Calculated properties

PBEsol predicts that wurtzite GaP (uniaxial strain ∥ [11-20]: +2.4%) has a volume of 20.3 Å³ per atom. Measurements on unstrained GaP (F-43m) find a volume of 20.24 Å³/atom (diffraction). PET-OMat-S (machine-learned potential) gives NbAl12 (Im-3) (remark: without LO-TO splitting) a highest zone-center phonon frequency of 316 cm⁻¹. r2SCAN gives SrBi2Ta2O9 (I4/mmm) (at 2 GPa) a mean electron effective mass of 0.44 electron masses. MACE-MPA-0 (machine-learned potential) gives HfTiNb2N4 (Pmm2) a bulk modulus of 300 GPa. PBE+D3(BJ) gives BiSbO4 (P21/c) (-4.5% biaxial strain in the (001) plane, other dimensions held) a calculated band gap of 1.54 eV. rigid-ion Morse (force field) gives GeSi2O6 (C222) (+1% [100] uniaxial strain, lateral dimensions fixed) an energy relative to the unstrained cell of 0.864 meV/atom and a uniaxial stress, positive in tension of 1.853 GPa. LAK predicts that CoPd (P-6m2) (with the lattice vectors of CoAg) has a density of states within about 0.2 eV of the Fermi level of 1.027 states/eV per atom, a mean Fermi velocity of 3.334 10⁵ m/s, a spin polarisation near the Fermi level of -76.10 % and a largest spin moment on one atom of 2.179 μB. In the lab, unstrained CoPd (alloy, Fm-3m) shows an ordered moment of 2 μB (for Co, neutron diffuse scattering). PET-OMat-S (machine-learned potential) predicts that Ta2WCrN2 (P4mm) (remark: without LO-TO splitting) has a highest zone-center phonon frequency of 586 cm⁻¹. PBE predicts that Ni2Cu3Al (Pm) ((001)-plane biaxial strain: +2.4%, cell clamped out of plane) has a net magnetic moment of 0.10 μB per atom. PBEsol gives HfVO4 (P21/c) a density of 7.399 g/cm³, a mean distance to the nearest neighbour of 1.937 Å, a lattice constant a of 5.522 Å, a lattice constant b of 4.692 Å, a lattice constant c of 5.542 Å and a β of the conventional cell of 113.4 °. PBEsol predicts that cubic diamond (C) (pressurized to 2 GPa) has a volume of 5.6 Å³ per atom. In experiments on C (Fd-3m) at ambient pressure, the volume is 5.67 Å³/atom (303 K, diffraction). PBE gives D022 TaNi3 (I4/mmm) a density of states within about 0.2 eV of the Fermi level of 0.373 states/eV per atom and a mean Fermi velocity of 4.382 10⁵ m/s.